Computed values

| Formula | Space group | System | Theory | Result | experiment |
|---|---|---|---|---|---|
| PbCdBr2I2 | C2/m, #12 | sheared by +1.12% between the [010] and [001] axes | HISS | computed direct band gap 4.011 eV | - |
| PdIr7Si4 | I-42m | - | DFT (r2SCAN) | average DOS within approximately ±0.4 eV of the Fermi level 0.626 states/eV per atom; shear modulus (VRH average) 72.96 GPa; E_Hill 200.2 GPa; second-order elastic constant C11 466.1 GPa; second-order elastic constant C12 157.7 GPa; second-order elastic constant C13 157.5 GPa | - |
| SrRhSi | P4/nmm, #129 | - | hybrid DFT (HSE06) | second-order elastic constant C33 31.16 GPa; second-order elastic constant C44 22.68 GPa; polycrystalline Poisson's ratio ν (Hill average) 0.178; longitudinal acoustic velocity (polycrystalline average) 4.205 km/s; polycrystalline shear wave velocity 2.632 km/s; Debye temperature from elastic wave velocities 297.5 K | - |
| BaSnO3 | R-3, #148 | - | DFT (r2SCAN) | volume 16.2 Å^3/atom | BaSnO3 (Pm-3m): volume = 13.87 Å³/atom (diffraction) |